{"formula": "Cr3Al", "sg": "Pm-3n", "xc": "HSE06 hybrid DFT", "remark": "doubtful: it includes the strain energy of another functional's geometry", "E_form [eV/atom]": 0.79}
{"formula": "In2Ga3Al3N8", "sg": "P3m1", "xc": "HSE06 hybrid DFT", "electron effective mass m* [m0]": 0.23}
{"formula": "Mn2Co21B6", "sg": "Fm-3m", "case": "at p = 6 GPa", "xc": "DFT (PBEsol)", "near-Fermi-level density of states (DOS, window half-width ≈ 0.4 eV) [states/eV per atom]": 1.216, "spin polarization ratio near the Fermi energy [%]": -14.82, "highest spin moment of any atom [μB]": 2.155}
{"formula": "U3O8", "sg": "Cmmm", "case": "(010) biaxial strain, ε = +2.25%", "xc": "MS1", "average volume per atom [Å³ per atom]": 15.6, "experimental value": "unstrained U3O8 (C222): volume 15.08 Å³/atom (diffraction)"}
{"formula": "Pd3Cu3Ga2", "sg": "Pmmm", "xc": "PET-OMat-S (machine-learned potential)", "E_form [eV/atom]": -0.37}
{"formula": "SiO2", "sg": "Ia-3d", "xc": "r2SCAN meta-GGA", "remark": "without LO-TO splitting", "highest phonon wavenumber at q = 0 (without LO–TO splitting) [cm⁻¹]": 1221, "experimental value": "SiO2 (rutile (stishovite), P42/mnm): highest zone-centre phonon 967 cm⁻¹ (Raman scattering)"}
{"formula": "LaYSi2O7", "sg": "C2/m", "case": "ordered, space group C2, 67% unlike pairs", "xc": "MGGAC", "remark": "doubtful", "directionally averaged hole effective mass (harmonic mean) [m0]": 2.608}
{"formula": "Cs2Li4UO6", "sg": "P-3m1", "xc": "HSE06 hybrid DFT", "calculated minimum direct band gap [eV]": 4.194}
{"formula": "LiCoCl3", "sg": "Cmc21", "case": "spins alternating (001) planes", "xc": "PBEsol+SOC", "highest spin moment of any atom [μB]": 2.421, "maximum absolute m_orb over all atomic sites [μB]": 0.176}
{"formula": "Li6TaBiO8", "sg": "Fmm2", "case": "-1% axial strain in the [010] direction", "xc": "HSE06 hybrid DFT", "calculated bandgap energy [eV]": 3.91}
{"formula": "Y3PdLi2", "sg": "P4/mmm", "xc": "r2SCAN meta-GGA", "reflectance at 589 nm [%]": 50.84, "optical constant n at 589 nm": 1.792, "optical extinction coefficient at a wavelength of 589 nm": 2.605, "optical constant n at 193 nm": 1.233, "optical extinction coefficient at a wavelength of 193 nm": 1.581}
{"formula": "Al3B5N5As3", "sg": "P3m1", "xc": "rev-vdW-DF2", "average volume per atom [Å³ per atom]": 11.2}
{"formula": "W4Ru3Ir", "sg": "Fmm2", "xc": "vdW-DF-cx", "near-Fermi-level density of states (DOS, window half-width ≈ 0.2 eV) [states/eV per atom]": 0.959}
{"formula": "C12H12N2Te2", "sg": "P-1", "case": "-1.5% uniaxial strain along [001]", "xc": "HSE06+D3(BJ)", "calculated bandgap energy [eV]": 2.15}
{"formula": "Gd2CN2O2", "sg": "P-3m1", "case": "(0001) biaxial strain, ε = -0.8%", "xc": "vdW-DF2", "calculated bandgap energy [eV]": 2.72}
{"formula": "GeAs4STe6", "sg": "P-3m1", "case": "(0001) biaxial strain, ε = +1%", "xc": "r²SCAN0", "calculated minimum direct band gap [eV]": 1.105}